{"formula": "trigonal In2Ga2P3As", "sg": "P3m1, trigonal", "xc": "GFN1-xTB (tight binding)", "cell volume per atom [Å^3/atom]": 24.3}
{"formula": "orthorhombic BaSrCuO2F2", "sg": "Cmcm, orthorhombic", "xc": "r²SCAN", "K_0 [GPa]": 94}
{"formula": "LiNbO3-type MgTiO3", "sg": "R3c", "case": "+0.75% uniaxial strain along [1-100]", "xc": "rigid-ion Morse (force field)", "E_strained − E_unstrained [meV/atom]": 0.482, "stress along the uniaxial loading direction (positive for tension) [GPa]": 2.015}
{"formula": "Y2C electride", "sg": "R-3m, rhombohedral", "xc": "r²SCAN", "cell volume per atom [Å^3/atom]": 23.2, "experiment": "volume = 22.71 Å³/atom (diffraction)"}
{"formula": "KSbSeTe", "sg": "R3m", "xc": "HSE", "cell volume per atom [Å^3/atom]": 32.3}
{"formula": "orthorhombic YBO2Se", "sg": "Cmc21, orthorhombic", "case": "ε_[010] = +1.2%, uniaxial", "xc": "HSE", "effective mass of electrons [mₑ]": 2.04}
{"formula": "tetragonal TaNbPd", "sg": "P4/nmm, tetragonal", "xc": "PET-OMat-S (machine-learned potential)", "lowest zone-center optical phonon frequency (negative if imaginary) [cm^-1]": 68.14}
{"formula": "orthorhombic YbNiIn2", "sg": "Cmcm, orthorhombic", "case": "ε_[010] = -3%, uniaxial", "xc": "GGA-PBEsol", "calculated band gap [eV]": 0.00}
{"formula": "SeO2", "sg": "Pmc21", "case": "+1% biaxial strain in the (010) plane", "xc": "rev-vdW-DF2", "remark": "doubtful: it relaxed to a cell whose proportions differ from the given one's by over 8%", "hole effective mass (harmonic mean over directions) [mₑ]": 2.635, "median of the optical transition energies [eV]": 6.232, "E_strained − E_unstrained [meV/atom]": 0.348, "average in-plane stress (σ_xx + σ_yy)/2 (tensile > 0) [GPa]": 0.649}
{"formula": "tetragonal Pd2AuSn", "sg": "P4/mmm, tetragonal", "xc": "HSE", "DOS near E_F (about ±0.2 eV) [states/eV per atom]": 0.454}
{"formula": "cubic CuGaC4N4", "sg": "P-43m, cubic", "xc": "r²SCAN", "remark": "doubtful", "hole effective mass (harmonic mean over directions) [mₑ]": 4.878}
{"formula": "K2CdSiTe4", "sg": "I-42m", "case": "I-42m order with 33% unlike pairs", "xc": "HSE", "calculated band gap [eV]": 0.76}
{"formula": "rhombohedral Nb2Fe3Co", "sg": "R-3m, rhombohedral", "xc": "MACE-MPA-0 (machine-learned potential)", "heat of formation [eV per atom]": -0.15}
{"formula": "ZrNi2Cd5", "sg": "I4/mmm", "xc": "MACE-MPA-0 (machine-learned potential)", "K_0 [GPa]": 80}
{"formula": "SnZrO3", "sg": "Amm2", "case": "+1% biaxial strain in the (010) plane, other dimensions held", "xc": "GLLB-SC", "hole effective mass (harmonic mean over directions) [mₑ]": 0.712}
{"formula": "tetragonal Al2CS", "sg": "P-4m2, tetragonal", "xc": "PET-OMat-S (machine-learned potential)", "heat of formation [eV per atom]": -0.55}
{"formula": "2H-WTe2", "sg": "P63/mmc, hexagonal", "case": "external pressure of 3 GPa", "xc": "HSE", "median of the optical transition energies [eV]": 4.174}
{"formula": "γ-TeO2", "case": "ε_[001] = -2%, uniaxial", "xc": "HSE", "calculated band gap [eV]": 4.20, "experiment": "unstrained TeO2 (amorphous): optical gap = 3.44 eV"}
{"formula": "tetragonal BaLuCuCoO5", "sg": "P4mm, tetragonal", "xc": "HSE", "remark": "doubtful: the run may have ended in a false, metastable or unconverged electronic or spin state", "net magnetization [μ_B/atom]": 0.45}
{"formula": "trigonal CuAuAgSn2", "sg": "P3m1, trigonal", "xc": "WC", "calculated band gap [eV]": 0.00}
{"formula": "HgWO4", "sg": "I41/a", "xc": "BEEF-vdW", "cell volume per atom [Å^3/atom]": 14.0, "experiment": "HgWO4 (C2/c): volume = 13.47 Å³/atom (295 K, diffraction)"}
{"formula": "tetragonal HfMnRhRu", "sg": "P-42m, tetragonal", "xc": "PET-OMat-S (machine-learned potential)", "lowest zone-center optical phonon frequency (negative if imaginary) [cm^-1]": 81.33}
{"formula": "hexagonal Lu3RuGa2Zn3", "sg": "P-62m, hexagonal", "xc": "r²SCAN", "cell volume per atom [Å^3/atom]": 18.6}
{"formula": "hexagonal YRu3Ni2", "sg": "P6/mmm, hexagonal", "case": "cell parameters taken from YFe3Ni2", "xc": "v2-sregTM", "net magnetization [μ_B/atom]": 0.00}